In₄TeSe₂S (space group P3m1) by PET-OMat-S+D3(BJ) (machine-learned potential) => enthalpy of formation -0.44 eV/atom
HfSiO₄ (space group Cmmm) by PBEsol (remark: doubtful: it includes the strain energy of another functional's geometry) => enthalpy of formation -3.02 eV/atom [experiment: HfSiO4 (I41/amd): formation enthalpy = -2050 kJ/mol (powder, 298 K, drop solution calorimetry)]
In3GaN4 (space group Pm) by r²SCAN+SOC => polycrystalline transverse sound velocity 3.118 km/s, Debye temperature from elastic wave velocities 426.2 K
GeSiN₂O (space group Cm), (100)-plane biaxial strain: -1.6% by PBE => lattice constant a 5.732 Å, cell parameter along the b axis 9.053 Å, c lattice constant 4.969 Å, ρ_calc 3.728 g/cm3, average distance from each atom to its closest neighbor 1.723 Å, largest Ge–ligand distance in the first coordination shell 1.849 Å
Ca2FeNiO5 (space group Ima2) by PBE+U => magnetization M 0.67 μB per atom
SiC (space group P6₃mc), (0001)-plane biaxial strain: +1% by PBEsol => strain perpendicular to the (0001) plane -0.205 %
zinc-blende InP (space group F-43m), under uniaxial strain of -1.5% in the [110] direction by PBEsol (remark: without LO-TO splitting) => top zone-centre optical mode 299 cm⁻¹ [experiment: unstrained InP (zinc blende, F-43m): highest zone-centre phonon = 302 cm⁻¹ (confocal micro-Raman)]
W₂Mo₂Se₇Te (space group Pm), (100)-plane biaxial strain: -0.75% by rev-vdW-DF2 => theoretical direct band gap 1.162 eV
CaMnFeP₂ (space group I-4m2) by PBEsol => enthalpy of formation -0.90 eV/atom
InGaN2 (space group Cm), -1.5% uniaxial strain along [010] by PBEsol => theoretical bandgap energy 0.24 eV [experiment: In0.5Ga0.5N (alloy, wurtzite, P63mc): band gap = 1.75 eV (film, 295 K, optical absorption)]
GeO2 (space group C2/c) by PBE => V/N 16.6 Å3/atom [experiment: GeO2 (P42/mnm): volume = 9.22 Å³/atom (diffraction)]
TbCuIn (space group P-62m), (0001)-plane biaxial strain: -2.25% by PBEsol (remark: doubtful) => strain-induced change in total energy 5.804 meV atom⁻¹
In₅AlN₆ (space group Cm) by LDA => V/N 14.4 Å3/atom
ordered AlP₀.₂As₀.₈ (space group R3m), (0001)-plane biaxial strain: +1% by vdW-DF-cx => direction-averaged hole mass m_h (harmonic mean) 0.286 m_0, strain-induced change in total energy 2.304 meV atom⁻¹, mean in-plane stress σ_∥ (positive = tensile) 1.577 GPa
ordered CdSe₀.₅Te₀.₅ (space group P3m1), (0001)-plane biaxial strain: +1.5% by PBE => lattice constant a 4.585 Å, c lattice constant 7.310 Å, ρ_calc 5.381 g/cm3, average distance from each atom to its closest neighbor 2.739 Å, distance from cadmium to the closest atom in its first coordination shell 2.684 Å, largest Cd–ligand distance in the first coordination shell 2.863 Å
PdNi₃ (space group Cmmm), under uniaxial strain of +1% in the [001] direction by PBEsol => magnetization M 0.60 μB per atom [experiment: unstrained Ni0.75Pd0.25 (alloy, Fm-3m): saturation moment per atom = 0.59 μB]
ScGe₂SbTe₅ (space group P3m1) by rev-vdW-DF2 => V/N 29.2 Å3/atom
TiSi₂O₆ (space group C2), (100)-plane biaxial strain: +2% by r2SCAN (remark: without LO-TO splitting) => top zone-centre optical mode 1123 cm⁻¹
BaSrFeBiO₆ (space group F-43m), (001)-plane biaxial strain: +1.2% by LDA (remark: not the ground state) => magnetization M 0.30 μB per atom
CaCO₃ (space group Pnma), (001)-plane biaxial strain: +0.8% by LDA => conduction-band effective mass 1.32 m_0
wurtzite GaN (space group P6₃mc) by CHGNet 0.3.0 (machine-learned potential) => V/N 11.7 Å3/atom [experiment: volume = 11.52 Å³/atom (diffraction)]
Ruddlesden-Popper Ba₂SnO₄, (110)-plane biaxial strain: +1.5% by PBE0@PBE => theoretical bandgap energy 4.97 eV
zinc-blende ZnS by PBEsol => Hill-averaged shear modulus G_H 34.54 GPa, VRH-averaged elastic modulus E 90.63 GPa, C11 108.2 GPa, C12 66.44 GPa, C44 48.39 GPa [experiment: shear modulus = 31.8 GPa (β, polycrystal), Young's modulus = 74.5 GPa (zinc blende), C11 = 104.6 GPa (cubic, 293 K), C12 = 65.3 GPa (single crystal, 300 K), C44 = 46.1 GPa (at room temperature, on a single crystal)]
NaCu₂ (space group Fd-3m) by MACE-MPA-0 (machine-learned potential) => Hill-averaged shear modulus G_H 27.36 GPa, VRH-averaged elastic modulus E 70.57 GPa, C11 87.66 GPa, C12 39.97 GPa, C44 30.00 GPa, Poisson's ratio (Voigt–Reuss–Hill average) 0.289
SrZrO₃ (space group Cm), cell parameters taken from CaZrO₃ by vdW-DF2 => direction-averaged hole mass m_h (harmonic mean) 3.158 m_0
GaAlPAs (space group Pmm2), (001)-plane biaxial strain: +0.5% by PBEsol => lattice constant a 3.956 Å, cell parameter along the b axis 3.957 Å, c lattice constant 16.57 Å, ρ_calc 3.890 g/cm3, average distance from each atom to its closest neighbor 2.403 Å, distance from phosphorus to the closest atom in its first coordination shell 2.384 Å
CsRbGe2Cl6 (space group Pm), +1.6% uniaxial strain along [100], other dimensions held by HSE06 => theoretical bandgap energy 4.70 eV
NiAs-type CoS (space group P63/mmc) by rSCAN => N(E) within ~0.2 eV of E_F 0.610 states/eV per atom, mean carrier speed at the Fermi energy 3.548 10⁵ m/s
PbZnS₂ (space group R-3m) by PBE => enthalpy of formation -0.46 eV/atom
MgZn₅O₆ (space group P3m1), under uniaxial strain of +2% in the [1-100] direction by HSE06@PBE => theoretical direct band gap 2.767 eV
Sn₂WSiO₈ (space group R3m), under an applied pressure of 2 GPa by r2SCAN => lattice constant a 5.759 Å, c lattice constant 32.28 Å, ρ_calc 3.102 g/cm3, average distance from each atom to its closest neighbor 1.746 Å, distance from silicon to the closest atom in its first coordination shell 1.585 Å, largest Si–ligand distance in the first coordination shell 1.620 Å
TiSi (space group Cmmm) by rSCAN => N(E) within ~0.2 eV of E_F 0.538 states/eV per atom